Calculated properties

When rock-salt ScN (space group Fm-3m) is calculated with SCAN, the average volume per atom is 11.3 Å^3/atom. When ScN (Fm-3m) is measured, the volume is 10.94 Å³/atom (diffraction).

We ran r2SCAN+rVV10 on Si2C3 (space group R3m) and found that its average volume per atom is 9.9 Å^3/atom.

We ran DFT (PBEsol) on CoPd2NiGe4 (space group Pm, #6) and found that its average volume per atom is 14.4 Å^3/atom.

We ran DFT (PBEsol) on Si5C3 (space group P-43m) and found that its average volume per atom is 12.5 Å^3/atom.

We ran DFT (r2SCAN) on Hg6Se3TeS2 (space group P2, #3) and found that its average volume per atom is 27.5 Å^3/atom.

When Ga2Al2N3As (space group P3m1, #156) (uniaxially strained by +2% along [11-20]) is calculated with PBEsol+D3, the average volume per atom is 13.3 Å^3/atom.

We ran DFT (PBEsol) on Sc3InAlN5 (space group Cm, #8) and found that its average volume per atom is 10.9 Å^3/atom.

When SnMgO2 (space group P4mm, #99) is calculated with r2SCAN+rVV10, the average volume per atom is 17.2 Å^3/atom.

We ran DFT (PBEsol) on GaSc3O6 (space group R3, #146) and found that its average volume per atom is 11.1 Å^3/atom.

When rock-salt VC is calculated with DFT-LDA, the average volume per atom is 8.5 Å^3/atom. Measurements on it find a volume of 9.14 Å³/atom (diffraction).

We ran DFT (PBE) on Nb2CN (space group P4/mmm, #123) and found that its average volume per atom is 11.0 Å^3/atom.

We ran DFT (PBEsol) on Zn3SeTe2 (space group I4/mmm, #139) and found that its average volume per atom is 21.4 Å^3/atom.

We ran PET-OMat-S (machine-learned potential) on ordered Ga0.25Al0.75 (space group Cmmm, #65) and found that its average volume per atom is 16.9 Å^3/atom.

We ran DFT-LDA on 4Hb-TaSe2 (space group P63/mmc) and found that its average volume per atom is 20.3 Å^3/atom. In the lab, TaSe2 (P63/mmc) shows a volume of 21.67 Å³/atom (diffraction).

When ZnGa4 (space group P4/nbm, #125) is calculated with DFT (PBEsol), the average volume per atom is 17.6 Å^3/atom.

We ran MACE-MPA-0 (machine-learned potential) on TiAl2NbCo8 (space group R3m) and found that its average volume per atom is 12.3 Å^3/atom.